First-principles data

## tetragonal O₅SiV₂ (No. 141)
DFT-HSE06 results
computed band gap: 2.99 eV

## rhombohedral Bi₃LaTe₆ (No. 160)
r2SCAN+rVV10 results
density: 7.04 g/cm³
energy above competing phases: 50 meV/atom
cohesive energy: 3.29 eV/atom

## La2FeC (Immm)
r2SCAN+rVV10 results
volume: 25.4 Å³/atom

## β-Ga2Se3 (Cc)
r2SCAN, of the electrons alone, at long wavelengths results
refractive index: 2.634
birefringence: 0.083
expt.: Ga2Se3 (F-43m): refractive index 2.7 (Wemple-DiDomenico fit to the index from reflectance below the gap)

## Ag2CdSnSe3S (Cm), interstitial Ne
the study of a defect (r2SCAN+rVV10, against HSE06's band edges) results
defect's formation energy in mid-gap, under the growth that favours it: 0.73 eV
interstitial's formation energy in mid-gap, from its element: 0.73 eV

## monoclinic As₁₆CP₁₆Si₁₅Zn₁₆ (No. 5)
r2SCANh results
computed band gap with spin-orbit coupling: 1.81 eV
density: 4.17 g/cm³
energy above competing phases: 55 meV/atom

## tetragonal As₂Ga₃LiTe₂ (No. 115)
DFT-r2SCAN results
electronic permittivity by r2SCAN: 8.80

## åkermanite-type Ba₂Ge₂MnO₇
DFT-r2SCAN results
density: 4.87 g/cm³
energy above competing phases: -15 meV/atom
cohesive energy: 5.33 eV/atom

## monoclinic GeLa₂₈Pd₁₁ (No. 8)
DFT-r2SCAN results
volume: 30.9 Å³/atom

## monoclinic In₃S₅Tl (No. 12)
G₀W₀@r2SCAN (with r2SCAN's spin-orbit coupling added) results
computed least direct gap by G0W0 with spin-orbit coupling: 2.84 eV
computed excess of the least direct gap over the band gap by G0W0 with spin-orbit coupling: 0.07 eV

## orthorhombic Ag₂PtS(110) (No. 63), sites: 1
RPA, on RPBE's structures results
adsorption energy of COOH in the RPA: 0.40 eV

## tetragonal GeS₃Sc₄(100) (No. 139)
RPBE results
adsorption energy of N by RPBE: 0.19 eV

## orthorhombic Ag₂AlSr₂ (No. 71)
DFT-r2SCAN results
density: 5.10 g/cm³
energy above competing phases: 5 meV/atom
cohesive energy: 2.87 eV/atom
states at Fermi level: 0.47 per eV per atom

## monoclinic Hg₈O₁₆TiZn₇(011̄2) (No. 12)
DFT-r2SCAN results
surface energy: 0.37 J/m2

## orthorhombic CaCo₂Si₃(201) (No. 63), no spin
DFT-r2SCAN results
work function: 3.98 eV

## Rb4MgCl6 (R-3c), (01-11) surface
r2SCAN+rVV10 results
surface energy: 0.34 J/m2